Computed values

We ran GW (G0W0@HSE06) on Ta2BaAs2O11 (space group R-3m) (+1.2% biaxial strain parallel to (11-20)) and found that its calculated min. direct gap is 5.231 eV.
We ran RPA@r2SCAN on V2N (space group Pnnm) and found that its ΔH_f is -0.95 eV atom⁻¹. Experiment gives V2N (P-31m) a formation enthalpy of -0.9138 eV/atom (298 K).
When Ni2ZrHf (space group Amm2) is calculated with SevenNet-l3i5 (machine-learned potential), the mean atomic volume is 16.5 Å³ per atom.
We ran PBEsol on In2GeTe (space group I-42d) (+1.6% biaxial strain in (001), no Poisson relaxation) and found that its lowest zone-centre optic mode frequency (negative when imaginary) is 40.39 cm⁻¹.
When Sn2Au2Sr (space group I4/mmm) (same cell size and shape as SrAu2Al2) is calculated with WC, the D(E) averaged from about 0.2 eV below to about 0.2 eV above E_F is 0.371 states/eV per atom.
When rhombohedral TiBaO3 (space group R3m) is calculated with r2SCAN, the compression modulus is 118 GPa. Experimentally, it has a bulk modulus of 124 GPa (rhombohedral perovskite, 175 K, high-pressure neutron powder diffraction).
When WTiS2Se2 (space group Cm) is calculated with optB88-vdW, the calculated band-gap energy is 0.00 eV.
When PtIrWV (space group Pmmm) (same cell size and shape as VWIrNi) is calculated with vdW-DF-cx, the calculated band-gap energy is 0.00 eV.
When LiFe2IO6 (space group R3) is calculated with CAM-B3LYP (remark: without LO-TO splitting), the top zone-centre optical mode is 746 cm⁻¹.
We ran PBEsol on Eu2O2Se (space group P-3m1) (-3% [11-20] uniaxial strain) and found that its mean atomic volume is 17.8 Å³ per atom.
When PbBaI (space group R-3m) (+1% [11-20] uniaxial strain) is calculated with rev-vdW-DF2, the mean atomic volume is 45.5 Å³ per atom.
When SnCa3Se4 (space group P4/mmm) (pressure: 1 GPa) is calculated with r2SCAN+D3(BJ), the mean atomic volume is 25.7 Å³ per atom.
We ran r2SCAN on Au3AgBr3I (space group Cm) (remark: doubtful) and found that its hole conductivity effective mass (directional harmonic mean) is 1.804 m0.
When GaAlBNAs2 (space group Cm) is calculated with WC, the D(E) averaged from about 0.4 eV below to about 0.4 eV above E_F is 0.075 states/eV per atom.
When β-cristobalite SiO2 (space group I-42d) (+4.5% biaxial strain parallel to (100)) is calculated with PBEsol, the mean atomic volume is 16.9 Å³ per atom. As measured, unstrained SiO2 (P3221) has a volume of 12.56 Å³/atom (diffraction).
We ran TM on SnMn3Ge2 (space group P6/mmm) and found that its mean atomic volume is 15.5 Å³ per atom.
We ran r2SCAN on Cd2Rb2F4BrCl (space group I4mm) and found that its lowest zone-centre optic mode frequency (negative when imaginary) is 58.31 cm⁻¹, its mean electronic dielectric constant ε_∞ is 2.441, its long-wavelength refractive index n_∞ averaged over polarisation directions is 1.562 and its extraordinary minus ordinary refractive index is 0.054.
When Bi2O2S (space group Pnnm) is calculated with r2SCAN, the longest S bond length in the first coordination shell is 3.922 angstrom.
When Zn9Al2Ga (space group P-1) is calculated with PET-OMat-S (machine-learned potential), the mean atomic volume is 15.9 Å³ per atom.
When Zr2S4Br3Cl (space group P1) is calculated with HSE06+D3(BJ), the lowest zone-centre optic mode frequency (negative when imaginary) is 72.41 cm⁻¹.
When Al3NiCoRu (space group P3m1) is calculated with BLYP, the ΔH_f is -0.66 eV atom⁻¹.
When CuPd3Mn4 (space group P4/mmm) is calculated with HSE06 (remark: not the ground state; doubtful), the D(E) averaged from about 0.2 eV below to about 0.2 eV above E_F is 0.271 states/eV per atom and the spin polarization near the Fermi level is -3.59 %.
We ran MACE-MPA-0 (machine-learned potential) on Ag2Y3Lu (space group P4/mmm) and found that its single-crystal elastic constant C44 is 35.61 GPa, its Poisson's ratio (Voigt–Reuss–Hill average) is 0.265, its aggregate compressional wave velocity V_P is 3.397 km s⁻¹, its v_t (polycrystal) is 1.921 km s⁻¹ and its θ_D^el is 212.7 K.
When CoCu8 (space group I4/mmm) is calculated with optPBE-vdW, the D(E) averaged from about 0.2 eV below to about 0.2 eV above E_F is 0.609 states/eV per atom, the spin polarization near the Fermi level is -50.58 % and the maximum atom-resolved spin moment is 1.294 μB.